Calculated properties

formula  symmetry  system  theory  remark  result  experiment
tantalum tetratelluride (TaTe4)  No. 66  Co at the Ta position (CoTa), 1 in 8  DFT (LDA)  -  calculated energy of the lowest unoccupied state relative to the highest occupied state 0.000 eV  -
MnFe2Co  No. 25  (110) facet, 10.2 Å film  hybrid DFT (HSE06)  -  calculated Eg 0.00 eV  -
NbCoCuIn  F-43m  (110) surface, 6.5 Å film  SCAN+rVV10  -  work function φ 4.66 eV  -
Pt3Al  P4/mbm  Sc substituting for Al, 1 in 8  DFT (r2SCAN)  -  density of states N(E) averaged over approximately EF ± 0.4 eV 0.559 states/eV per atom  -
NbAu2  No. 139  neutral Nb on the Au site (NbAu), 27-atom cell  DFT (r2SCAN)  -  density of states N(E) averaged over approximately EF ± 0.4 eV 0.643 states/eV per atom  -
Ni2ZnSn4  C2/m  -  DFT-PBEsol  -  cell volume per atom 19.2 Å³/atom  -
NbIr3  No. 221  (311) facet, 4.7 Å film  hybrid DFT (HSE06)  -  density of states N(E) averaged over approximately EF ± 0.2 eV 0.473 states/eV per atom  -
ZrCuSn  No. 157  neutral missing Sn atom (VSn) (6-fold site), 27-atom cell  DFT (r2SCAN)  -  density of states N(E) averaged over approximately EF ± 0.4 eV 0.490 states/eV per atom  -
Hf3Si2  No. 127  (101) facet, 9.6 Å film  GAM  doubtful: it includes the strain energy of another functional's geometry  specific surface energy 2.98 J/m²  -
Fe2Zr3Si4  -  (010) thin film, about 8 Å thick (on the ordered crystal's own axes)  DFT-PBEsol  -  magnetic moment per atom 0.24 μB per atom  -
TiMo2Mn  No. 216  Fe at the Mn position (FeMn), 1 in 8  hybrid DFT (HSE06)  -  density of states N(E) averaged over approximately EF ± 0.4 eV 0.638 states/eV per atom  -
ULa2O6  P-3m1  (11-20) surface, 5.9 Å film  SevenNet-0 (machine-learned potential)  -  specific surface energy 0.54 J/m²  -
In3PAs2  No. 4  -  hybrid DFT (HSE06)  -  calculated largest energy gap near the Fermi level 0.756 eV; calculated energy of the lowest unoccupied state relative to the highest occupied state 0.756 eV  In3PAs2 (alloy, F-43m): band gap 0.7 eV (0 K, transmission edge and photoluminescence)
CdHg3BeSTe4  No. 6  -  PET-OMAD-S (machine-learned potential)  -  ω_max(Γ) of the simulation cell 461.8 cm^-1; ΔH_mix relative to Cd4BeSTe4 (R3m) and Hg4BeSTe4 (R3m) 4.599 meV per atom  -
MgCdTe2  Cm  -  DFT-PBEsol  -  E_f -0.60 eV atom⁻¹  -
MnGa4  R-3m  Hf substituting for Mn, 1 in 6  DFT-PBEsol  -  lattice parameter a 7.925 Å; lattice constant c 4.863 Å; mean dopant–neighbour distance over the 8 closest atoms 2.540 Å; relative change in volume per atom 5.015 %  -
TiNiSi2  No. 129  (100) facet, 10.7 Å film  vdW-DF  doubtful: it includes the strain energy of another functional's geometry  specific surface energy 1.94 J/m²  -
Ti2WB2  No. 127  -  PET-OMat-S (machine-learned potential)  -  second-order elastic constant C44 179.4 GPa; Poisson's ratio νH in the Hill approximation 0.218; aggregate compressional wave velocity VP 7.185 km s⁻¹; vt (polycrystal) 4.312 km s⁻¹; elastic Debye temperature θD 627.3 K  -
ilmenite-type magnesium metagermanate  No. 148  -  WC  -  direction-averaged hole mass mh (harmonic mean) 1.960 mₑ  -
Mg3Pt12Ag  No. 123  -  DFT (r2SCAN)  -  lattice parameter a 3.936 Å; lattice constant c 15.77 Å  -
ScNiGa5  No. 123  -  DFT-PBEsol  -  density of states N(E) averaged over approximately EF ± 0.4 eV 0.354 states/eV per atom  -
NbNi2  -  (001) film, about 11 Å thick (on the ordered crystal's own axes)  AM05  -  density of states N(E) averaged over approximately EF ± 0.2 eV 0.675 states/eV per atom  -
Al3B5N5P3  No. 8  ultrathin sheet, 1 layer  mTASK  doubtful  conduction band minimum below the vacuum level 3.18 eV  -
Ca2Pd  P-62m  (10-10) surface, 6.8 Å film  hybrid DFT (HSE06)  doubtful: this k-mesh is coarse for a metal  ionization potential (IP) 2.87 eV  -
In2BP3  No. 119  -  hybrid DFT (HSE06)  doubtful  electron effective mass m* 0.27 mₑ  -
Ba4Hg2As3P  No. 8  -  M06-SX  -  calculated Eg 0.71 eV  -
Mg5Ni  No. 123  (110) facet, 8.8 Å film  DFT (r2SCAN)  -  density of states N(E) averaged over approximately EF ± 0.2 eV 0.525 states/eV per atom  -
L21 NbCo2Al  -  Ag at the Nb position (AgNb), 1 in 8  DFT (r2SCAN)  -  energy of substitution 2.93 eV  -
Mn4Ru8SbAs3  No. 221  -  DFT-PBEsol  -  E_f -0.09 eV atom⁻¹  -
HfZr2Zn3  P4/mmm  (110) surface, 7.0 Å film  hybrid DFT (HSE06)  -  calculated Eg 0.00 eV  -
Ge2Bi2S5  No. 164  ultrathin sheet, 2 layers  hybrid DFT (HSE06)  -  ionization potential (IP) 6.10 eV  -
Ir2PdGa3  No. 123  (101) facet, 11.2 Å film  hybrid DFT (HSE06)  -  density of states N(E) averaged over approximately EF ± 0.2 eV 0.239 states/eV per atom  -